Compound; Space group; System; Theory; V/N [Å³/atom]; measured
GeSc2Si; Amm2, No. 38; -; r²SCAN; 18.5; -
O6PbTa2; P4/mmm, No. 123; -; SevenNet-l3i5+D3(BJ) (machine-learned potential); 14.1; -
CrNb5; Cmmm, No. 65; P = 15 GPa; PBEsol; 15.4; -
Se4Sn2TaTe2; C2/m, No. 12; +0.5% (001) biaxial strain; rVV10; 28.5; -
alpha-Ti; P63/mmc, No. 194; +1.5% (10-10) biaxial strain; r²SCAN; 17.6; unstrained Ti (P63/mmc): volume 17.66 Å³/atom (diffraction)
C2GeSi; P-4m2, No. 115; +2.4% (001) biaxial strain; PET-OMAD-S (machine-learned potential); 11.4; -
Al2FeMn; P4/mmm, No. 123; -1% (100) biaxial strain; HSE06; 14.1; -
zircon-type BiO4V; -; +0.8% (001) biaxial strain; revTPSS; 14.7; unstrained BiO4V (I41/amd): volume 14.63 Å³/atom (diffraction)
NbRu2V3; P4/mmm, No. 123; -; LDA; 13.6; -
Ga2In3P5; I-4m2, No. 119; -; GFN1-xTB (tight binding); 24.5; -
MgSe5Zn4; I-4m2, No. 119; -1.5% (001) biaxial strain; LDA; 22.2; -
LuRb2S4Sc; P-3m1, No. 164; -; optB88-vdW; 25.3; -
AuBaGaZn2; Imm2, No. 44; P = 2 GPa; r2SCAN+SOC; 21.6; -
Mg6La4CuAg; Fmm2; -; r²SCAN; 26.6; -
HgTe5Zn4; R3m, No. 160; P = 1 GPa; PBEsol; 28.6; -
Ga2In3P2Sb3; R3m, No. 160; -; r²SCAN; 28.9; -
Cd2Se3TeZn2; C2, No. 5; -; vdW-DF; 30.0; -
PdSe2; Pbca; -1% uniaxial strain along [100]; optPBE-vdW; 20.9; unstrained PdSe2 (Pbca): volume 21.20 Å³/atom (diffraction)
GePd3Si2Ti3; P-62m, No. 189; -; r²SCAN; 15.1; -
P4Sc3V; P3m1, No. 156; -; PET-OMat-S (machine-learned potential); 17.6; -
AuCsMgSe2; Cmme, No. 67; -; r2SCAN+SOC; 30.2; -
FrYO2; P63/mmc; -; HSE03+SOC; 19.1; -
Zn3Al; P-1; -; HSE06; 15.7; -
HfPt2S2Se4; C2/m; -; HSE06+D3(BJ); 20.5; -